Simulation summary

Formula	Symmetry	Case	Method	Remark	Result	experiment
MgAs4O8	P-1	-	HSE06+D3(BJ)	-	calculated smallest direct gap 2.886 eV	-
MgVBr6	R-3	-	OFR2	-	density of states within about 0.2 eV of the Fermi level 0.544 states/eV per atom; spin polarisation near the Fermi level 99.86 %; largest spin moment on one atom 1.279 μB	-
PtNi3O6	R3	-	r²SCAN+rVV10	not the ground state; doubtful: the gap is so narrow that the bands may be inverted	hole mass (harmonic mean over directions) 0.865 m_e	-
NbPt	Pnma	with the lattice vectors of NbCo	HISS	-	calculated band gap 0.0 eV	unstrained NbPt (phase not stated): band gap 0 eV (a metal, no gap)
manganese fluorotitanate	P-1	biaxially strained by -3% in the (010) plane	BLYP	-	magnetic moment 0.0 μB per atom	-
InAl6Sb7	R3	with the lattice vectors of InGa6Sb7	LDA	-	calculated band gap 1.1 eV	-
Ag5Se2Cl	C2/m	biaxially strained by +1.6% in the (001) plane	r2SCAN	-	calculated band gap 0.9 eV	-
MgPtGa	I4mm	-	r2SCAN	-	density of states within about 0.2 eV of the Fermi level 0.262 states/eV per atom; mean Fermi velocity 8.773 10⁵ m/s	-
NaLi2LaBi2	P-3m1	-	optB88-vdW	without LO-TO splitting	highest zone-center phonon 334 cm⁻¹	-
ScGaCl6	C2	-	DD-r²SCANH	-	calculated band gap 6.2 eV	-
YLuSc2O6	P-3m1	-	HSE06	-	volume 13 Å³ per atom	-
SrCa4MgS6	C2/m	-	PBEsol	-	hole mass (harmonic mean over directions) 0.481 m_e; median energy of the optical transitions 6.163 eV	-
Ga3AlNP3	Pmm2	-	PET-OMat-S (machine-learned potential)	-	shear modulus (Hill average) 56.99 GPa; Young's modulus (Hill average) 141.3 GPa; Poisson's ratio (Hill average) 0.240; Vickers hardness (empirical estimate) 8.605 GPa; longitudinal speed of sound in a polycrystal 6.485 km/s; transverse speed of sound in a polycrystal 3.794 km/s	-
Cd3MgS2Se2	R-3m	-	HSE06	-	calculated smallest direct gap 1.458 eV	-
Nb3SeS	Cmcm	-	PET-OMAD-S (machine-learned potential)	doubtful: it includes the strain energy of another functional's geometry	formation energy -0.8 eV per atom	-
IrNi5	Cmmm	with the lattice vectors of CoNi5	PBEsol+DMFT	-	largest lasting moment of a d shell in the paramagnet 0.181 μB; largest instantaneous moment of a d shell 1.044 μB; mass enhancement of the quasiparticles 1.557	-
ZnTi2O4	Fd-3m	+2% (111) biaxial strain, out-of-plane dimension fixed	PBEsol	-	density of states within about 0.4 eV of the Fermi level 0.587 states/eV per atom; energy relative to the unstrained cell 10.18 meV/atom; mean in-plane stress, positive in tension 7.766 GPa	-
Sr4Sb2S	I4/mmm	-	SevenNet-l3i5 (machine-learned potential)	-	shear modulus (Hill average) 9.27 GPa; Young's modulus (Hill average) 25.43 GPa; Poisson's ratio (Hill average) 0.372; longitudinal speed of sound in a polycrystal 3.358 km/s; transverse speed of sound in a polycrystal 1.517 km/s; elastic Debye temperature 153.0 K	-
Ca4MgSe5	R-3m	-	MACE-MPA-0 (machine-learned potential)	-	lowest optical phonon at the zone centre (negative if imaginary) 54.86 cm⁻¹	-
NpSbSe	P4/nmm	-	PET-OMat-S (machine-learned potential)	-	elastic constant C44 38.44 GPa; Poisson's ratio (Hill average) 0.206; longitudinal speed of sound in a polycrystal 3.461 km/s; transverse speed of sound in a polycrystal 2.106 km/s; elastic Debye temperature 236.0 K	-
InBi2Te4	R3m	R3m-ordered, unlike-pair fraction 30%	rev-vdW-DF2	-	formation energy -0.2 eV per atom	-
Pt2Cu3	I4/mmm	-	LDA	-	density of states within about 0.2 eV of the Fermi level 0.510 states/eV per atom	-
L12 Ni3Ge	-	with the lattice vectors of Mn3Ge	PBEsol	-	magnetic moment 0.0 μB per atom	-
Ba2Sb2O7	C2/m	with the lattice vectors of Ba2As2O7	r2SCAN	-	hole mass (harmonic mean over directions) 1.521 m_e	-
BaLi4Sb2	R-3m	+2.25% shear strain between [0001] and [11-20]	GW (G0W0@r²SCAN)	-	calculated band gap 1.2 eV	-
chromic chloride	Pm-3m	-	WC	not the ground state	volume 25 Å³ per atom	CrCl3 (P3212): volume 22.60 Å³/atom (diffraction)
CsRbCu2F6	I422	under 4 GPa	PBEsol	-	volume 14 Å³ per atom	-
RbKH2S2O6	P1	uniaxially strained by +3% along [001]	PBEsol	-	volume 14 Å³ per atom	-
MgAg2F8	I422	-	vdW-DF-cx	-	formation energy -1.7 eV per atom	-
B1 potassium fluoride	-	-	TASK	-	electron effective mass 0.56 electron masses	-
Ca2Co3Cd	R-3m	-	PBEsol	-	magnetic moment 0.6 μB per atom	-
SrPd2AsP3	Imm2	+1.6% (010) biaxial strain, out-of-plane dimension fixed	HSE06	-	energy relative to the unstrained cell 6.951 meV/atom; mean in-plane stress, positive in tension 3.288 GPa	-